Computed values

We ran rev-vdW-DF2 on ordered Sn₀.₅Ge₀.₅S₀.₂₅Se₀.₅Te₀.₂₅ [Pm, monoclinic] (at 4.5 GPa) (remark: doubtful: the gap is so narrow that the bands may be crossed or inverted) and found that its computed bandgap energy is 0.1 eV.
When SrAs₂O₆ [P3̄1m, trigonal] (at 4 GPa) is calculated with PBE0@PBE, the computed bandgap energy is 6.6 eV.
We ran HSE06@PBE on hexagonal LaCl3 [P63/m] (-2.4% biaxial strain in the (0001) plane) and found that its computed bandgap energy is 6.8 eV. When unstrained LaCl3 (P63/m) is measured, the optical gap is 6.53 eV (10 K, luminescence excitation spectrum).
We ran PBE0@PBE on a sheet of CdI₂ and found that its computed bandgap energy is 4.1 eV.
We ran GGA-PBEsol on rock-salt CsF [Fm-3m] (+2% biaxial strain in the (001) plane) and found that its computed bandgap energy is 5.2 eV. Experimentally, unstrained CsF (Fm-3m) has a band gap of 9.9 eV.
When AlIn₄N₃Sb₂ [R3m, rhombohedral] is calculated with GGA-PBE, the computed bandgap energy is 0.0 eV.
When cubic perovskite ZrPbO₃ (at 12 GPa) is calculated with HSE06@PBE, the computed bandgap energy is 3.5 eV.
When Sc7GaN8 [P-6m2] is calculated with GGA-PBEsol, the computed bandgap energy is 0.7 eV.